First-principles data

| Formula | Symmetry | Case | Theory | Volume per atom [A^3/atom] | expt. |
|---|---|---|---|---|---|
| NaLi$_{4}$NBr$_{2}$ | #166 | - | MACE-MPA-0 (machine-learned potential) | 17 | - |
| Hf$_{6}$Al$_{3}$C$_{2}$N | #12 | - | r²SCAN | 16 | - |
| PtNi$_{2}$Si$_{4}$ | #166 | at 3 GPa | MACE-MPA-0 (machine-learned potential) | 14 | - |
| ordered Ga$_{0.5}$Al$_{0.5}$N | #160 | (10$\bar{1}$0) in-plane biaxial strain of -1% | PET-OMat-S (machine-learned potential) | 11 | - |
| InBPAs | #25 | - | r²SCAN | 19 | - |
| Ba$_{3}$MgAg$_{2}$ | #123 | - | HISS | 38 | - |
| vanadium(IV) selenide | #160 | at 3 GPa | HSE06+D3(BJ) | 18 | - |
| IrCu2Al3 | Cmmm | - | GGA-PBEsol | 13 | - |
| Zr$_{2}$Pt$_{2}$GeC | #160 | - | GGA-PBEsol | 18 | - |
| NbFe$_{2}$In | #225 | (110) in-plane biaxial strain of +1% | r²SCAN | 14 | - |
| cubic boron nitride | - | ε_[001] = -1.2%, uniaxial | r²SCAN | 6 | unstrained BN (F-43m): volume = 5.91 Å³/atom (diffraction) |
| Pb$_{3}$GeSn$_{2}$ | #156 | - | HSE | 36 | - |
| BeZnTe$_{2}$ | #31 | ε_[001] = +1.2%, uniaxial | GGA-PBEsol | 25 | - |
| selenious anhydride | #46 | - | GGA-PBEsol | 17 | SeO2 (P42/mbc): volume = 14.65 Å³/atom (173 K, diffraction) |
| ordered Mg$_{0.5}$Zn$_{0.5}$KF$_{3}$ | #225 | - | r²SCAN | 13 | - |
| Pt2CuAs | Fm-3m | - | LDA | 14 | - |